Crystal  Symmetry  Functional  Average volume per atom [Å³/atom]  measured
Ti2WRu4Si  P4/mmm, #123  r²SCAN  14  -
YIr  P63/mmc  r²SCAN  23  YIr (Pm-3m): volume = 19.65 Å³/atom (diffraction)
tetratantalum hafnium pentacarbide (HfTa4C5)  P6_3/mmc, #194  r²SCAN  11  -
GdPd2P2  I4/mmm, #139  r²SCAN  17  -
hexagonal close-packed ruthenium metal  -  r²SCAN  13  volume = 13.57 Å³/atom (diffraction)
Nb2CO  R-3m  GGA-PBE  12  -
La2CdSe4  I-42d, #122  HSE06+D3  25  -
Co2TeO6  P-31c, #163  r²SCAN+U  10  -
Sr3BrCl5  P3m1, #156  HSE  30  -
ZnBe3Se4  Pmn2_1, #31  r²SCAN+rVV10  18  -
RhOsO4  Cmmm, #65  r²SCAN  11  -
H2SO4  C2/c  r²SCAN  11  volume = 11.15 Å³/atom (diffraction)
Cs2ThI3Cl3  P3  r²SCAN  44  -
BaSrSn  Pnma, #62  r²SCAN  42  -
Li5Ni8Al5O18  Cm, #8  r²SCAN+U  9  -
tin tetrahydride (SnH4)  C2/c, #15  rev-vdW-DF2  16  -
CuNiF6  R32, #155  r²SCAN+U  11  -
MgMnCrO4  C2/c  r²SCAN+U  11  -
Ba2CrOsO6  P-6m2, #187  r²SCAN  13  -
La2OsI2  R-3m  GGA-PBE  38  -
MnCrSbO6  P42nm  r²SCAN+U  10  -
Rb2CuCrF6  Fm-3m, #225  r²SCAN+U  14  -
Mg3Fe9Cr4O24  R3, #146  r²SCAN  10  -
polonium dioxide (PoO2)  P-3m1, #164  r²SCAN+D4  16  PoO2 (Fm-3m): volume = 15.33 Å³/atom (diffraction)